DFT results

* rhombohedral ordered In0.2Ga0.8As0.4Sb0.6(11-20) surface (space group R3m), thickness t = 8.5 Å: LDA E_vac − E_CBM 4.07 eV
* monoclinic ordered Sc0.75Ga0.25N(010) surface (space group C2/m), thickness t = 6.2 Å: r²SCAN VBM depth below vacuum 3.98 eV
* ScAlO3 perovskite (space group Pnma): SevenNet-0 (machine-learned potential) ΔH_f -3.30 eV/atom
* Zr2WMoS8 (space group Pm): r2SCAN+D3(BJ) a 5.899 Å, unit-cell parameter b 3.328 Å, c-axis lattice parameter 12.30 Å
* monoclinic RbCuTe3 (rubidium copper telluride) (space group C2/c), (001)-oriented surface, thickness t = 15.4 Å: optB88-vdW average DOS within approximately ±0.2 eV of the Fermi level 0.400 states/eV per atom
* orthorhombic CsPS3 (space group Immm): HISS calculated largest energy gap near the Fermi level 3.527 eV, calculated energy separation between the highest filled and lowest empty states 3.527 eV
* triclinic ordered Sn0.1Ge0.2Si0.7 (space group P1), neutral silicon vacancy defect (VSi) (site 6 of 7), 30-atom supercell, referenced to the pure elements: SevenNet-0 (machine-learned potential) E_f 1.11 eV
* orthorhombic ZnBiInS4 (zinc bismuth indium sulfide) (space group Imma), neutral zinc vacancy defect (VZn), supercell of 28 atoms: RS-DDH (remark: doubtful: the moment doesn't fit the electron count, so bands are partly filled on this k-mesh) calculated largest energy gap near the Fermi level 0.974 eV, calculated energy separation between the highest filled and lowest empty states 0.000 eV, cell spin magnetic moment 1 Bohr magnetons, largest atomic spin magnetic moment 0.064 Bohr magnetons
* intermetallic HfTiMoNi, (110) thin film, about 9 Å thick, with iron in place of the outermost nickel: r²SCAN (remark: doubtful) calculated band gap 0.00 eV
* monoclinic Ge3As2P (space group C2/m), 2D form, 1L: LDA E_vac − E_CBM 4.11 eV
* Ca3PCl3 perovskite: PET-OMAD-S (machine-learned potential) mean atomic volume 25.4 Å³/atom; vs experiment: volume 26.22 Å³/atom (diffraction)
* tetragonal BiTeS2O(101) surface (space group P4/nmm), thickness t = 11.3 Å: GGA-PBEsol γ_surf 0.43 J m⁻²